First-principles data

PBE gives BaHfO6SrZr (#216) (remark: doubtful: it includes the strain energy of another functional's geometry) a ΔE_f of -3.27 eV atom⁻¹.

MACE-MPA-0 (machine-learned potential) predicts that Mo2N3Nb (#164) has a ΔE_f of -0.57 eV atom⁻¹.

PW91 predicts that HfO4Sn (#115) (remark: doubtful: it includes the strain energy of another functional's geometry) has a ΔE_f of -2.51 eV atom⁻¹.

PBEsol predicts that PdSi2Zr (#26) has a ΔE_f of -0.58 eV atom⁻¹.

PBE+D3(BJ) gives ReS4V (#164) a ΔE_f of -0.71 eV atom⁻¹.

revPBE predicts that BaSrTe6Zr2 (#187) (remark: doubtful: it includes the strain energy of another functional's geometry) has a ΔE_f of -1.08 eV atom⁻¹.

PW91 gives Fe2O3S3Y2 (#115) (remark: doubtful: it includes the strain energy of another functional's geometry) a ΔE_f of -1.59 eV atom⁻¹.

PBEsol gives HfN3VZr (#156) (remark: doubtful) a ΔE_f of -1.67 eV atom⁻¹.

PBEsol gives Ge2Sn3 (#127) (remark: doubtful: it includes the strain energy of another functional's geometry) a ΔE_f of 0.13 eV atom⁻¹.

revPBE gives B4Fe7V (#35) (remark: doubtful: it includes the strain energy of another functional's geometry) a ΔE_f of -0.28 eV atom⁻¹.

PBEsol gives CrMoO6 (P4mm) a ΔE_f of -1.75 eV atom⁻¹.

PBEsol predicts that Cu2GeO4Pb (#164) (remark: doubtful: it includes the strain energy of another functional's geometry) has a ΔE_f of -0.71 eV atom⁻¹.

PBE+D3(BJ) gives CrO6W (#6) a ΔE_f of -1.82 eV atom⁻¹.

LDA gives an isolated sheet of CoCrSeTe a ΔE_f of 0.00 eV atom⁻¹.

MACE-MPA-0 (machine-learned potential) predicts that an isolated sheet of MoSe2Te2Ti (remark: doubtful: it relaxed to a cell whose proportions differ from the given one's by over 8%) has a ΔE_f of -0.65 eV atom⁻¹.

PET-OMAD-S (machine-learned potential) gives Ag2InLu (#225) a ΔE_f of -0.32 eV atom⁻¹.

BLYP predicts that Ge5C3 (P-43m) has a ΔE_f of 0.64 eV atom⁻¹.

SCAN predicts that MgO2Zn (#8) (remark: doubtful: it includes the strain energy of another functional's geometry) has a ΔE_f of -2.31 eV atom⁻¹.

PET-MAD-S 1.6 (machine-learned potential) predicts that AsB2N (#160) has a ΔE_f of 0.08 eV atom⁻¹.

PBEsol gives LaNaS2 (#166) a ΔE_f of -1.86 eV atom⁻¹.

PBEsol predicts that BiFe2O6Sc (#146) has a ΔE_f of -1.81 eV atom⁻¹.

WC predicts that In4PSb3 (#115) has a ΔE_f of -0.07 eV atom⁻¹.

PBE predicts that HfO6Sr2Ti (#123) (remark: doubtful: it includes the strain energy of another functional's geometry) has a ΔE_f of -3.18 eV atom⁻¹.

PBE+U predicts that MnO7Y4 (#12) has a ΔE_f of -3.52 eV atom⁻¹.

r2SCAN+rVV10 predicts that PbSiP2 (R3m) (remark: doubtful: it includes the strain energy of another functional's geometry) has a ΔE_f of 0.03 eV atom⁻¹.

LDA predicts that O6SiTe2 (#14) (remark: doubtful) has a ΔE_f of -1.94 eV atom⁻¹.

PW91 gives CdPbSeTe (#25) a ΔE_f of -0.39 eV atom⁻¹.

PBE predicts that C2SiV (#156) has a ΔE_f of 0.00 eV atom⁻¹.

PBEsol predicts that AlZn2Zr (#123) has a ΔE_f of -0.42 eV atom⁻¹.

LDA predicts that O8SiSn3 (#65) (remark: doubtful: it includes the strain energy of another functional's geometry) has a ΔE_f of -2.20 eV atom⁻¹.

PBE gives B4Ta5V (#164) a ΔE_f of -0.43 eV atom⁻¹.

PBE predicts that full-Heusler MnNi2Sn has a ΔE_f of -0.16 eV atom⁻¹. When MnNi2Sn (Fm-3m) is measured, the formation enthalpy is -118.8 kJ/mol (298 K, direct reaction calorimetry).